Simulation summary

We ran DFT-PBEsol on NiFeB<sub>2</sub> (Pmc2<sub>1</sub>) (uniaxial strain ε = +1.6% along [010]) and found that its lattice constant a is 3.025 Å, its lattice constant b is 3.964 Å, its lattice constant c is 5.151 Å, its density is 7.321 g/cm³, its mean distance to the nearest neighbour is 1.961 Å and its shortest distance from B to its first shell of neighbours is 1.835 Å.

When SrAl2HfO6 (P4/mmm) (at 1.5 GPa) is calculated with DFT-PBE, the lattice constant a is 3.709 Å, the lattice constant c is 7.435 Å, the density is 6.755 g/cm³, the mean distance to the nearest neighbour is 1.992 Å, the shortest distance from Hf to its first shell of neighbours is 2.456 Å and the longest distance from Hf to its first shell of neighbours is 2.623 Å.

When epsilon-iron monosilicide (uniaxial strain ε = -3% along [111]) is calculated with DFT-PBEsol, the lattice constant a is 4.383 Å, the density is 6.625 g/cm³, the mean distance to the nearest neighbour is 2.252 Å, the shortest distance from Fe to its first shell of neighbours is 2.213 Å, the longest distance from Fe to its first shell of neighbours is 2.728 Å and the mean transverse strain is 0.711 %. In experiments on unstrained FeSi (FeSi type, P213), a = 4.487 Å. In experiments on unstrained FeSi (P213), the density is 6.1 g/cm³.

We ran DFT-PBE on Re<sub>2</sub>CaBaH<sub>18</sub> (P-3m1) (uniaxial strain ε = +2.4% along [0001]) and found that its lattice constant a is 5.010 Å, its lattice constant c is 9.496 Å, its density is 4.568 g/cm³, its mean distance to the nearest neighbour is 1.785 Å, its shortest distance from H to its first shell of neighbours is 1.673 Å and its longest distance from H to its first shell of neighbours is 2.069 Å.

We ran DFT-PBEsol on VHfO<sub>4</sub> (Pc) (+0.75% (010) biaxial strain) and found that its lattice constant a is 4.930 Å, its lattice constant b is 4.816 Å, its lattice constant c is 5.338 Å, its density is 7.739 g/cm³, its mean distance to the nearest neighbour is 1.900 Å and its shortest distance from Hf to its first shell of neighbours is 2.027 Å.

We ran PBE+D3(BJ) on TaWMo2Se8 (Cm) (+1.5% uniaxial strain along [001]) and found that its lattice constant a is 25.86 Å, its lattice constant b is 3.308 Å, its lattice constant c is 5.840 Å, its density is 8.109 g/cm³, its mean distance to the nearest neighbour is 2.544 Å and its shortest distance from Mo to its first shell of neighbours is 2.537 Å.

When In6S7 (P21/m) (at 6 GPa) is calculated with DFT-PBEsol, the lattice constant a is 8.824 Å, the lattice constant b is 3.770 Å, the lattice constant c is 16.28 Å, the density is 5.714 g/cm³, the mean distance to the nearest neighbour is 2.562 Å and the mean distance from the S site to its first shell of neighbours is 2.698 Å. In the lab, In6S7 (P21/m) shows a = 9.088 Å (on the paper's own axes).

We ran DFT-PBE on ZrTaN<sub>2</sub> (P3m1) (under 1.5 GPa pressure) and found that its lattice constant a is 3.309 Å, its lattice constant c is 5.966 Å, its density is 8.810 g/cm³, its mean distance to the nearest neighbour is 2.037 Å, its shortest distance from Ta to its first shell of neighbours is 1.978 Å and its longest distance from Ta to its first shell of neighbours is 2.090 Å.

When Hf<sub>2</sub>AlLiO<sub>6</sub> (P4/mmm) is calculated with DFT-r2SCAN, the lattice constant a is 3.988 Å, the lattice constant c is 8.044 Å, the density is 6.321 g/cm³ and the mean distance to the nearest neighbour is 2.142 Å.

When TaTiV2O8 (Cm) (-1% biaxial strain in the (001) plane) is calculated with DFT-PBEsol, the lattice constant a is 12.20 Å, the lattice constant b is 3.751 Å, the lattice constant c is 6.499 Å, the density is 5.364 g/cm³, the mean distance to the nearest neighbour is 1.858 Å and the shortest distance from O to its first shell of neighbours is 1.731 Å.

When rhombohedral aluminum carbide (R-3m) (+3% (0001) biaxial strain) is calculated with DFT-PBEsol, the lattice constant a is 3.439 Å, the lattice constant c is 24.77 Å, the density is 2.827 g/cm³, the mean distance to the nearest neighbour is 1.987 Å, the shortest distance from Al to its first shell of neighbours is 1.919 Å and the longest distance from Al to its first shell of neighbours is 2.217 Å. Experimentally, unstrained Al4C3 (R-3m) has a = 3.338, c = 25.002 Å (powder X-ray diffraction) and a density of 2.99 g/cm³ (theoretical density).

We ran DFT-PBEsol on Al<sub>12</sub>Mo (Im-3) and found that its lattice constant a is 7.536 Å, its density is 3.257 g/cm³, its mean distance to the nearest neighbour is 2.713 Å, its shortest distance from Al to its first shell of neighbours is 2.713 Å and its longest distance from Al to its first shell of neighbours is 2.884 Å. In experiments on Al12Mo (Im-3), a = 7.573 Å (body-centred cubic) and the density is 3.28 g/cm³ (pycnometric).

When Ti<sub>3</sub>CaSr<sub>2</sub>O<sub>9</sub> (P4/mmm) (under 3 GPa pressure) is calculated with DFT-PBEsol, the lattice constant a is 3.859 Å, the lattice constant c is 11.57 Å, the density is 4.845 g/cm³, the mean distance to the nearest neighbour is 2.083 Å, the shortest distance from Sr to its first shell of neighbours is 2.729 Å and the longest distance from Sr to its first shell of neighbours is 2.751 Å.

When CeCu2Ge2 (I4/mmm) is calculated with DFT-PBE, the lattice constant a is 4.164 Å, the lattice constant c is 10.21 Å, the density is 7.734 g/cm³, the mean distance to the nearest neighbour is 2.604 Å, the shortest distance from Ce to its first shell of neighbours is 3.200 Å and the longest distance from Ce to its first shell of neighbours is 3.295 Å. When it is measured, a = 4.143, c = 10.156 Å (1.5 K, neutron powder diffraction).

We ran DFT-PBE on Ga<sub>4</sub>ZnCdO<sub>8</sub> (C2/m) (+0.5% (001) biaxial strain) and found that its lattice constant a is 10.46 Å, its lattice constant b is 6.181 Å, its lattice constant c is 5.990 Å, its density is 6.077 g/cm³, its mean distance to the nearest neighbour is 1.965 Å and its shortest distance from Zn to its first shell of neighbours is 2.113 Å.

When WMo3N4 (C2/m) (+1.2% biaxial strain in the (100) plane) is calculated with DFT-r2SCAN, the lattice constant a is 12.36 Å, the lattice constant b is 2.887 Å, the lattice constant c is 5.009 Å, the density is 10.71 g/cm³, the mean distance to the nearest neighbour is 2.166 Å and the shortest distance from Mo to its first shell of neighbours is 2.152 Å.

We ran DFT-r2SCAN on C16 NiZr<sub>2</sub> (I4/mcm) and found that its lattice constant a is 6.469 Å, its lattice constant c is 5.244 Å, its density is 7.298 g/cm³ and its mean distance to the nearest neighbour is 2.708 Å. As measured, it has a = 6.487, c = 5.266 Å (diffraction) and a density of 7.234 g/cm³ (single crystal, 293 K).

When SrHf7 (Pmm2) (+2.25% biaxial strain in the (001) plane) is calculated with DFT-PBEsol, the lattice constant a is 3.262 Å, the lattice constant b is 10.48 Å, the lattice constant c is 5.571 Å, the density is 11.65 g/cm³, the mean distance to the nearest neighbour is 3.118 Å and the shortest distance from Hf to its first shell of neighbours is 3.053 Å.

When Re<sub>2</sub>V<sub>2</sub>TaSc (Imm2) (under 12 GPa pressure) is calculated with DFT-PBEsol, the lattice constant a is 4.987 Å, the lattice constant b is 5.086 Å, the lattice constant c is 7.094 Å, the density is 12.92 g/cm³, the mean distance to the nearest neighbour is 2.645 Å and the shortest distance from Re to its first shell of neighbours is 2.512 Å.

We ran DFT-PBEsol on VTiHf<sub>2</sub>N<sub>4</sub> (Cmmm) (-1% (001) biaxial strain) and found that its lattice constant a is 6.090 Å, its lattice constant b is 8.608 Å, its lattice constant c is 3.107 Å, its density is 10.44 g/cm³, its mean distance to the nearest neighbour is 2.150 Å and its shortest distance from Hf to its first shell of neighbours is 2.152 Å.

When Co<sub>11</sub>Ho<sub>3</sub>B<sub>4</sub> (P6/mmm) is calculated with DFT-PBE, the lattice constant a is 5.011 Å and the lattice constant c is 9.726 Å. In experiments on it, a = 5.03 Å (Ce3Co11B4 type, 298 K).

We ran DFT-PBEsol on TaSiC<sub>2</sub> (P3m1) (-1.2% (0001) biaxial strain) and found that its lattice constant a is 3.155 Å, its lattice constant c is 16.59 Å, its density is 8.119 g/cm³, its mean distance to the nearest neighbour is 1.951 Å, its shortest distance from C to its first shell of neighbours is 1.894 Å and its longest distance from C to its first shell of neighbours is 2.144 Å.

We ran DFT-PBEsol on Zr<sub>3</sub>HfCN<sub>3</sub> (Amm2) (uniaxial strain ε = -1.2% along [001]) and found that its lattice constant a is 3.234 Å, its lattice constant b is 6.484 Å, its lattice constant c is 9.027 Å, its density is 8.881 g/cm³, its mean distance to the nearest neighbour is 2.248 Å and its shortest distance from N to its first shell of neighbours is 2.239 Å.

We ran DFT (LDA) on Mo<sub>2</sub>ZrN<sub>3</sub> (P6<sub>3</sub>22) and found that its lattice constant a is 5.013 Å, its lattice constant c is 5.705 Å, its density is 8.697 g/cm³, its mean distance to the nearest neighbour is 2.182 Å, its shortest distance from Mo to its first shell of neighbours is 2.167 Å and its longest distance from Mo to its first shell of neighbours is 2.212 Å.